When AuScO3 (C2/c) is calculated with SevenNet-0 (machine-learned potential), the volume is 13.3 Å³ per atom.
When CdZn3Se4 (Cm) (at 12 GPa) is calculated with GLLB-SC, the mh* (harmonic average over directions) is 0.361 m₀.
When AuBe (P213) is calculated with PET-MAD-S 1.6 (machine-learned potential), the B0 is 148 GPa.
When ordered TlGaSe1.5Te0.5 (P3m1) is calculated with PBEsol+D3(BJ), the near-Fermi-level density of states (DOS, window half-width ≈ 0.4 eV) is 0.096 states/eV per atom.
We ran PBE on MgCd2Zn2S5 (R3m) and found that its mh* (harmonic average over directions) is 0.463 m₀, its Voigt–Reuss–Hill shear modulus is 21.96 GPa, its E_VRH is 58.52 GPa, its C11 is 87.29 GPa and its C12 is 44.81 GPa.
We ran PET-OMAD-S (machine-learned potential) on TaNiAl2 (I4/mmm) (at 1.5 GPa) (remark: doubtful: it relaxed to a cell whose proportions differ from the given one's by over 8%) and found that its volume is 14.5 Å³ per atom.
When CdSnO2 (P21/m) (at 4 GPa) is calculated with PBE0@PBE, the theoretical energy gap is 1.53 eV.
We ran LDA on antifluorite Li2S (+3.6% biaxial strain parallel to (110)) and found that its volume is 15.2 Å³ per atom. In experiments on unstrained Li2S (Fm-3m), the volume is 15.62 Å³/atom (diffraction).
When ordered In0.5Ga0.5Se (P3m1) (+0.75% biaxial strain parallel to (0001)) is calculated with PBEsol+D3(BJ) (remark: doubtful: the gap is so narrow that the bands may be inverted), the mh* (harmonic average over directions) is 0.132 m₀.
When a two-dimensional (2D) nanosheet of Sb2Te3 is calculated with revPBE, the ionisation energy is 4.95 eV.
We ran CHGNet 0.3.0 (machine-learned potential) on ordered Hf0.25Zr0.25Ti0.5O2 (C222) and found that its volume is 13.1 Å³ per atom.
When AuAlTe2 (P3m1) (-3.6% biaxial strain parallel to (0001)) is calculated with PBEsol, the volume is 29.0 Å³ per atom.
We ran PBE+U on Li3EuAl8 (Cmmm) and found that its volume is 19.7 Å³ per atom.
We ran SevenNet-0 (machine-learned potential) on Bi3AlO6 (R3) and found that its lowest optical phonon frequency at Γ (imaginary shown as negative) is 71.98 1/cm.
When Ni2SbVO6 (R3) is calculated with PBE+U, the unit-cell parameter a is 5.179 Å and the c-axis lattice parameter is 13.99 Å.
When SrGeCO (P3m1) is calculated with PBE, the near-Fermi-level density of states (DOS, window half-width ≈ 0.2 eV) is 0.994 states/eV per atom and the Fermi velocity averaged over the Fermi surface is 1.977 10⁵ m/s.
We ran PBE on PbHgSe2 (P3m1) and found that its theoretical energy gap is 0.37 eV.
When Mo2SeTe3 (P3m1) is calculated with r2SCAN+D3(BJ), the theoretical minimum direct energy gap is 0.849 eV.
We ran PBE on Mg4MnO5 (R-3m) (-1.6% [0001] uniaxial strain) and found that its maximum local spin moment is 4.432 μ_B, its E(ε) − E(0) is 2.439 meV per atom and its axial stress under uniaxial loading (tensile positive) is -4.655 GPa.
We ran PBEsol on Co4Ag (C2) (+6.75% shear, axes [100] and [010]) and found that its average nearest-neighbor distance is 2.391 Å, its shortest Co nearest-neighbour distance is 2.342 Å and its maximum first-shell bond length around cobalt is 3.094 Å.
When SrGa2In2 (Imm2) is calculated with PET-MAD-S 1.6 (machine-learned potential), the ΔHf is -0.42 eV/atom.
We ran PET-OMAD-S (machine-learned potential) on InGa5N6 (Cm) (+4.5% biaxial strain parallel to (001)) and found that its E(ε) − E(0) is 42.05 meV per atom and its mean in-plane stress σ∥ (positive = tensile) is 11.87 GPa.
We ran r2SCAN on TaNb2N3 (Immm) (pressurized to 6 GPa) and found that its volume is 10.6 Å³ per atom.
When ordered Ge0.5Si0.5O2 (Cmmm) (pressurized to 2 GPa) is calculated with HSE06@PBE, the theoretical energy gap is 4.74 eV.